DFT results

NbP (I41md); r²SCAN; total magnetic moment per atom 0.00 μB per atom
BaSiF6 (R-3m); r²SCAN; E_form -3.84 eV/atom [measured: formation enthalpy = -2952 kJ/mol, or -3.824 eV/atom]
Ca2Sb2O7 (Imma); r2SCAN+rVV10; calculated E_gap 2.77 eV [measured: optical gap = 4.5 eV (from a Tauc plot, at an unstated temperature, by diffuse reflectance, on a powder)]
Sc32NiSb31 (Im-3m); r²SCAN; total magnetic moment per atom 0.15 μB per atom